According to r2SCAN+U+rVV10, Mn(OH)Cl in Pnma has an isochoric specific heat capacity (298 K) of 0.688 J/(g K).

At the HSE06 + spin-orbit coupling level, conduction electrons in Zr2ON2 in P1 shows a S at carrier concentration 1e+18 cm⁻³ and T = 300 K of -443 μV/K, a S at carrier concentration 1e+19 cm⁻³ and T = 300 K of -249 μV/K, a S at carrier concentration 1e+20 cm⁻³ and T = 300 K of -89 μV/K and a S at carrier concentration 1e+21 cm⁻³ and T = 300 K of -20 μV/K.

According to r2SCAN+rVV10, Ba2SrCaSb2O in Immm (remark: without LO-TO splitting) has an ω_max(Γ) of 307 1/cm.

At the r2SCAN meta-GGA level, TlSrVO4 in P212121 shows a 44 component of the elastic stiffness tensor in Voigt notation of 31.9 GPa, a 55 component of the elastic stiffness tensor in Voigt notation of 30.5 GPa and a 66 component of the elastic stiffness tensor in Voigt notation of 26.4 GPa.

According to HSE06 hybrid DFT, BaY2MgO5 in Immm has an ion-clamped dielectric constant of 3.80, an optical refractive index of 1.95, a birefringence of 0.023, a sub-gap reflectivity R of 0.104 and an αel of 14.3 Å³ per formula unit.

According to r2SCAN meta-GGA, LiNbO3-type ZnGeO3 in R3c (300 K) has a phononic part of the thermal conductivity of 10 W/(m·K), a phonon thermal conductivity of the isotopically pure crystal of 11 W/(m·K), a lattice contribution to the thermal conductivity with 100 nm grains of 6.2 W/(m·K), a thermal diffusivity of the lattice of 3.2 mm²/s, an isochoric heat capacity Cv of 3.26 MJ/(m³ K) and a heat-capacity-weighted anharmonic linewidth-to-frequency ratio in percent of 2.2.

According to r2SCAN meta-GGA, K2PbP4O12 in I-4 (300 K) has an a-axis lattice thermal conductivity of 0.71 W/(m·K), a LTC along the b-axis of 0.71 W/(m·K) and a κL along c of 0.62 W/(m·K).

At the r2SCAN meta-GGA level, orthorhombic SmAlO3 (600 K) shows a cubic anharmonic force as a percentage of the harmonic force at classical thermal displacements of 16, a four-phonon share of heat-carrying phonon scattering in per cent of 11 and a 100 × κC/(κP + κC) of 21.

According to r2SCAN+U, NiHfF6 in R-3 (300 K) has a grain-interior phonon thermal conductivity parallel to a at 100 nm grain size of 3.4 W/(m·K), a lattice contribution to the thermal conductivity along b within one grain of size 100 nm of 3.4 W/(m·K) and a lattice thermal conductivity along the c axis within a single 100 nm grain of 4.4 W/(m·K).

At the HSE06 + spin-orbit coupling level, conduction electrons in NiP in Pbca shows a maximum PF/τ at 300 K of 0.26 ×10¹⁰ W/(m K² s), a maximum PF/τ at 600 K of 1.4 ×10¹⁰ W/(m K² s) and a maximum PF/τ at 900 K of 3.0 ×10¹⁰ W/(m K² s).

At the r2SCAN+U level, NaLiNi(PO4)F in P21/c (remark: without LO-TO splitting) shows an ω_max(Γ) of 1133 1/cm.

According to HSE06 + spin-orbit coupling, electrons in La2Mo2O9 in P1 (remark: The electrons are so heavy that they may hop rather than move in bands, which the calculation assumes) has a S at carrier concentration 1e+18 cm⁻³ and T = 600 K of -737 μV/K, a S at carrier concentration 1e+19 cm⁻³ and T = 600 K of -538 μV/K, a S at carrier concentration 1e+20 cm⁻³ and T = 600 K of -340 μV/K and a S at carrier concentration 1e+21 cm⁻³ and T = 600 K of -136 μV/K.

According to r2SCAN + spin-orbit coupling, hole-type charge carriers in ordered Cd0.8Zn0.2O in R3m (remark: The undoped crystal's own electrons and holes change the coefficient by 10 μV/K or more up to 10¹⁹ per cm³ at 300 K, up to 10²⁰ at 600 K and up to 10²⁰ at 900 K, and the second set's often at heavier doping and lower temperature too. Those values, of which some even have their sign reversed, hang on the gap, and on giving electrons and holes the same relaxation time. r2SCAN usually makes a gap too narrow. HSE06 gives these bands a gap of 1.08 eV) has a S at carrier concentration 1e+18 cm⁻³ and T = 300 K of -146 μV/K, a S at carrier concentration 1e+19 cm⁻³ and T = 300 K of 326 μV/K, a S at carrier concentration 1e+20 cm⁻³ and T = 300 K of 246 μV/K and a S at carrier concentration 1e+21 cm⁻³ and T = 300 K of 95 μV/K.

According to r2SCAN + spin-orbit coupling, holes in Ti3Ni4Bi2Sb2 in I-42m (remark: The undoped crystal's own electrons and holes change the coefficient by 10 μV/K or more up to 10¹⁹ per cm³ at 600 K and up to 10²⁰ at 900 K, and the second set's often at heavier doping and lower temperature too. Those values, of which some even have their sign reversed, hang on the gap, and on giving electrons and holes the same relaxation time. HSE06 gives these bands a gap of 0.63 eV) has a S at carrier concentration 1e+18 cm⁻³ and T = 300 K of 568 μV/K, a S at carrier concentration 1e+19 cm⁻³ and T = 300 K of 370 μV/K, a S at carrier concentration 1e+20 cm⁻³ and T = 300 K of 174 μV/K and a S at carrier concentration 1e+21 cm⁻³ and T = 300 K of 53 μV/K.

At the r2SCAN+U+rVV10 level, NH4NiPO4·H2O in Pmn21 shows a calculated band gap Eg of 4.4 eV.

At the r2SCAN meta-GGA level, Ag2ZnSiS4 in Pc shows a 44 component of the elastic stiffness tensor in Voigt notation of 18.0 GPa, a 55 component of the elastic stiffness tensor in Voigt notation of 20.9 GPa, a 66 component of the elastic stiffness tensor in Voigt notation of 17.3 GPa, a 15 component of the elastic stiffness tensor in Voigt notation of 1.2 GPa, a 25 component of the elastic stiffness tensor in Voigt notation of 0.2 GPa and a 35 component of the elastic stiffness tensor in Voigt notation of 1.7 GPa.

At the r2SCAN meta-GGA level, TiCu2P in I41/amd shows a median phonon energy weighted by contribution to the resistivity at 77 K of 19 meV.

According to r2SCAN+rVV10, K2MgSn2S6 in C2/m has a root-mean-square displacement of tin atoms along a at 298 K of 0.083 Å, an rms displacement u_rms of Sn along [010] at T = 298 K of 0.083 Å, a root-mean-square displacement of tin along the c axis at 298 K of 0.112 Å, a root-mean-square displacement of sulfur atoms along a at 298 K of 0.096 Å, an rms displacement u_rms of S along [010] at T = 298 K of 0.094 Å and a root-mean-square displacement of sulfur along the c axis at 298 K of 0.107 Å.

According to r2SCAN and PBEsol, GdBi2O4Cl in P4/mmm has a wavenumber of the most intense infrared band of 272 1/cm, an intensity of the strongest infrared line of 4317 km/mol, a total IR intensity of 6905 km/mol and an ωLO,max of 523 1/cm.

According to HSE06 + spin-orbit coupling, conduction electrons in K3SiTe3 in C2/m has a S at carrier concentration 1e+18 cm⁻³ and T = 600 K of -581 μV/K, a S at carrier concentration 1e+19 cm⁻³ and T = 600 K of -384 μV/K, a S at carrier concentration 1e+20 cm⁻³ and T = 600 K of -198 μV/K and a S at carrier concentration 1e+21 cm⁻³ and T = 600 K of -55 μV/K.

According to r2SCAN meta-GGA, Ba2MgSeO6 in Fm-3m (600 K) has an ω at 50% κph accumulation (100 nm grains) of 80 1/cm and an ω at 90% κph accumulation (100 nm grains) of 227 1/cm.

At the r2SCAN meta-GGA level, SrPd4O8 in R-3m shows a vibrational Helmholtz free energy at 50 K of 66 meV atom⁻¹, a vibrational Helmholtz free energy at 100 K of 65 meV atom⁻¹, a vibrational Helmholtz free energy at 200 K of 56 meV atom⁻¹, a vibrational Helmholtz free energy at 298 K of 40 meV atom⁻¹, a vibrational Helmholtz free energy at 600 K of -45 meV atom⁻¹ and a vibrational Helmholtz free energy at 1000 K of -213 meV atom⁻¹.

According to r2SCAN + spin-orbit coupling, hole-type charge carriers in La2SnS5 in Pbam (remark: The undoped crystal's own electrons and holes change the coefficient by 10 μV/K or more up to 10¹⁸ per cm³ at 300 K, up to 10¹⁹ at 600 K and up to 10²⁰ at 900 K, and the second set's often at heavier doping and lower temperature too. Those values, of which some even have their sign reversed, hang on the gap, and on giving electrons and holes the same relaxation time. r2SCAN usually makes a gap too narrow. HSE06 gives these bands a gap of 0.60 eV) has a S at carrier concentration 1e+18 cm⁻³ and T = 300 K of 438 μV/K, a S at carrier concentration 1e+19 cm⁻³ and T = 300 K of 324 μV/K, a S at carrier concentration 1e+20 cm⁻³ and T = 300 K of 146 μV/K and a S at carrier concentration 1e+21 cm⁻³ and T = 300 K of 44 μV/K.

According to r2SCAN+U, perovskite KNiF3 in Pm-3m (at 300 K) has a cubic anharmonic force as a percentage of the harmonic force at classical thermal displacements of 24, a four-phonon share of heat-carrying phonon scattering in per cent of 24 and a 100 × κC/(κP + κC) of 8.

At the r2SCAN meta-GGA level, Sr2Cu2TeSF2 in P4mm shows a 11 component of the elastic stiffness tensor in Voigt notation of 129 GPa, a 12 component of the elastic stiffness tensor in Voigt notation of 26.8 GPa, a 13 component of the elastic stiffness tensor in Voigt notation of 47.9 GPa, a 33 component of the elastic stiffness tensor in Voigt notation of 84.9 GPa, a 44 component of the elastic stiffness tensor in Voigt notation of 23.9 GPa and a 66 component of the elastic stiffness tensor in Voigt notation of 20.1 GPa.

At the HSE06 hybrid DFT level, LiNbO3-type PbZnO3 shows an ion-clamped dielectric constant of 5.53, an optical refractive index of 2.35, a birefringence of 0.064, a sub-gap reflectivity R of 0.162 and an αel of 8.77 Å³ per formula unit.

At the r2SCAN + spin-orbit coupling level, hole-type charge carriers in HgGa4P4Se in R3m (remark: The undoped crystal's own electrons and holes change the coefficient by 10 μV/K or more up to 10¹⁸ per cm³ at 900 K, and the second set's often at heavier doping and lower temperature too. Those values hang on the gap, and on giving electrons and holes the same relaxation time. r2SCAN usually makes a gap too narrow. HSE06 gives these bands a gap of 1.53 eV) shows a S at carrier concentration 1e+18 cm⁻³ and T = 900 K of 599 μV/K, a S at carrier concentration 1e+19 cm⁻³ and T = 900 K of 418 μV/K, a S at carrier concentration 1e+20 cm⁻³ and T = 900 K of 234 μV/K and a S at carrier concentration 1e+21 cm⁻³ and T = 900 K of 91 μV/K.

Experimentally, Nb3Sb (Pm-3n) has an electron–phonon coupling constant of 0.3 (A-15, average over Fermi surface, heat capacity) and a superconducting temperature of 0.2 K. At the r2SCAN meta-GGA level, Nb3Sb in Pm-3n shows an EPC constant λ of 0.35, a share of the total EPC constant due to the three lowest-frequency phonon branches of 12 %, a critical temperature for superconductivity of 0.12 K, a superconducting critical temperature Tc (anisotropic calculation) of 0.00 K, a Tc (McMillan) of 0.14 K and a Tc (Allen-Dynes) of 0.14 K.

At the r2SCAN meta-GGA level, α-K2AgF4 (remark: has imaginary modes) shows a most negative phonon frequency of -413 1/cm.

At the r2SCAN + spin-orbit coupling level, Ag3SiF7 in Cm (remark: The undoped crystal's own electrons and holes change the coefficient by 10 μV/K or more up to 10¹⁸ per cm³ at 900 K, and the second set's often at heavier doping and lower temperature too. Those values hang on the gap, and on giving electrons and holes the same relaxation time. r2SCAN usually makes a gap too narrow. HSE06 gives these bands a gap of 2.96 eV; The holes are so heavy that they may hop rather than move in bands, which the calculation assumes) shows an intrinsic carrier density at 900 K of 1.5e+16 cm^-3.

At the HSE06 hybrid DFT level, GaAl3N4 in Cm shows an ion-clamped dielectric constant of 4.38, an optical refractive index of 2.09, a birefringence of 0.038, a sub-gap reflectivity R of 0.125 and an αel of 10.8 Å³ per formula unit.

At the r2SCAN+rVV10 level, MnZrSe4 in C2/m (300 K) shows an ω at 50% κph accumulation (100 nm grains) of 49 1/cm and an ω at 90% κph accumulation (100 nm grains) of 131 1/cm.